Computed values

Compound & Space group & System & Functional & Remark & Calculated band gap [eV] & measured \\
\hline
triclinic Na$_2$In$_2$SiGe$_3$O$_{12}$ & P1, triclinic & - & HSE06 hybrid DFT & - & 4.63 & - \\
triclinic Cd$_5$HgS$_4$Te$_2$ & P1, triclinic & - & HSE06 hybrid DFT & - & 1.15 & - \\
rhombohedral In$_5$P$_3$AsSb & R3m, rhombohedral & - & r2SCAN0 & - & 0.70 & - \\
rhombohedral VGaF$_6$ & R$\bar{3}$, rhombohedral & +0.75% equibiaxial strain in (0001) & TM & - & 1.06 & - \\
triclinic MgGaAlSeSTe$_2$ & P1, triclinic & +0.5% equibiaxial strain in (010) & GW (G0W0@r2SCAN) & - & 3.17 & - \\
LaYO3 & P21/m & - & GW (G0W0@HSE06) & - & 4.29 & - \\
monoclinic PtNiS$_4$ & C2/m, monoclinic & - & HISS+SOC & - & 0.00 & - \\
cubic TiFe$_4$Au & F$\bar{4}$3m, cubic & - & r2SCAN+rVV10 & doubtful & 0.00 & - \\
orthorhombic NbPt$_2$ & Cmcm, orthorhombic & - & HSE06 hybrid DFT & - & 0.00 & - \\
rhombohedral MgCd$_2$ZnTe$_4$ & R3m, rhombohedral & - & HSE06 hybrid DFT & - & 1.84 & - \\
orthorhombic Sc$_2$AlN$_3$ & Immm, orthorhombic & external pressure of 2.5 GPa & evGW@r2SCAN & - & 1.90 & - \\
tetragonal HfGeSe$_4$ & I4$_1$/a, tetragonal & uniaxial [100] strain of +2.4%, laterally clamped & DFT (PBEsol) & - & 0.00 & - \\
orthorhombic Al$_3$B$_2$As$_5$ & Imm2, orthorhombic & +3% biaxial strain in (100), no Poisson relaxation & mBJ & - & 1.34 & - \\
tetragonal Ru$_4$RhAl$_5$ & P4/mmm, tetragonal & - & r2SCAN+rVV10 & - & 0.00 & - \\
MgS & P63mc & started as P63mc & DFT (PBEsol) & - & 3.32 & - \\
monoclinic Cu$_2$Sc$_2$STe$_3$ & C2, monoclinic & - & r2SCANh+SOC & - & 0.35 & - \\
C40 CrSi$_2$ & - & - & GW (G0W0@HSE06) & - & 0.78 & band gap = 0.35 eV (C40, thermal gap, resistivity and Hall effect) \\
Zr2RuAl3 & R-3m & - & HISS & - & 0.00 & - \\
tetragonal Hf$_2$MoSb & P4/mmm, tetragonal & - & HSE12s & - & 0.00 & - \\
monoclinic ZrTiGe$_2$Si$_2$ & C2, monoclinic & - & WC & - & 0.00 & - \\
K2PdH6 & Fm-3m & on the lattice of Rb2PdH6 & HSE06 hybrid DFT & - & 4.53 & - \\
rhombohedral AuIrTe$_2$ & R$\bar{3}$m, rhombohedral & - & r2SCAN meta-GGA & - & 0.36 & - \\
In2GaAs3 & Cmc21 & - & HSEsol & - & 0.47 & - \\
LaNi2P2 & I4/mmm & +2% biaxial strain in the (001) plane, other dimensions held & HSE06 hybrid DFT & - & 0.00 & unstrained LaNi2P2 (I4/mmm): band gap = 0 eV (a metal, no gap) \\
Sc3OsRuAu & I4/mmm & - & vdW-DF2 & - & 0.00 & - \\
orthorhombic SrAgAsO$_4$ & Cmcm, orthorhombic & - & HSE06 hybrid DFT & - & 3.18 & - \\
orthorhombic CsBrF$_2$ & Pnnm, orthorhombic & - & r2SCAN meta-GGA & - & 3.93 & - \\
cubic Sc$_4$NiPt$_3$Sb$_4$ & P$\bar{4}$3m, cubic & - & r2SCAN50 & - & 2.18 & - \\
zinc blende BeSe & F$\bar{4}$3m, cubic & - & HLE16 & - & 4.11 & band gap = 4.2 eV \\
CaCo2O6 & P-31m & +2.25% uniaxial strain along [11-20], other dimensions held & HSE12s & doubtful & 1.88 & - \\
tetragonal Mg$_4$CuGa & I422, tetragonal & - & HSE06 hybrid DFT & - & 0.00 & - \\
triclinic YBrCl$_2$ & P1, triclinic & - & HSE06+D3(BJ) & - & 5.22 & - \\